monoclinic La2WO6 (No. 14), O-site S (S(O)) (site 2 of 3), 1 in every 24 substituted by r2SCAN+D3(BJ) -> calculated widest band gap in the vicinity of the Fermi level 2.642 eV, calculated HOMO-LUMO gap 2.642 eV
CaInGaF6 (P312), Mg substituting for In, 25% Mg by HSE06 -> calculated widest band gap in the vicinity of the Fermi level 2.384 eV, calculated HOMO-LUMO gap 0.984 eV, net spin magnetic moment per cell 1 μ_B
In6GaAs7 (Cm), Al substituting for In (site 6 of 6), 1 in 18 by HSE06 -> calculated widest band gap in the vicinity of the Fermi level 0.417 eV, calculated HOMO-LUMO gap 0.417 eV
epsilon-iron monosilicide (No. 198) by HSE06 -> calculated widest band gap in the vicinity of the Fermi level 1.508 eV, calculated HOMO-LUMO gap 1.508 eV; vs measured: band gap 0.06 eV (electrical transport)
orthorhombic CsCuS (No. 63), S-site P (P(S)), 1 in every 12 substituted by DD-RSH-CAM (remark: doubtful) -> calculated widest band gap in the vicinity of the Fermi level 2.603 eV
chalcopyrite silver aluminium diselenide, Se-site C (C(Se)), 1 in every 16 substituted by HSE06 -> calculated widest band gap in the vicinity of the Fermi level 1.415 eV, calculated HOMO-LUMO gap 0.755 eV; vs measured: undoped AgAlSe2 (chalcopyrite, I-42d): band gap 2.55 eV
YTiNO2 (I212121), C substituting for N, 1 in 8 by GW (G₀W₀@HSE06) -> calculated widest band gap in the vicinity of the Fermi level 1.309 eV, calculated HOMO-LUMO gap 1.309 eV
monoclinic MgZnSe2 (No. 8) by LDA -> calculated widest band gap in the vicinity of the Fermi level 1.530 eV, calculated HOMO-LUMO gap 1.530 eV
Mg3Ti5BiO15 (P1), close pair by HSE06 -> calculated widest band gap in the vicinity of the Fermi level 2.348 eV, calculated HOMO-LUMO gap 2.348 eV, pair interaction energy (negative = attractive) -0.909 eV
4H-SnS2 (P63mc), Si substituting for Sn, 1 in 8 by ωB97X -> calculated widest band gap in the vicinity of the Fermi level 6.290 eV, calculated HOMO-LUMO gap 6.290 eV; vs measured: undoped SnS2 (4-layer polytype, P63mc): band gap 2.22 eV (optical absorption)
monoclinic Ga2Al5N7 (No. 12), N-site O (O(N)) (next to 5 Al and 1 Ga), 7.14% O doping by HSE06 -> calculated widest band gap in the vicinity of the Fermi level 3.857 eV, calculated HOMO-LUMO gap 0.000 eV
trigonal La2PbCl2 (No. 164), neutral Pb vacancy (V(Pb)), supercell of 30 atoms by r2SCAN+rVV10 (remark: doubtful) -> calculated widest band gap in the vicinity of the Fermi level 0.310 eV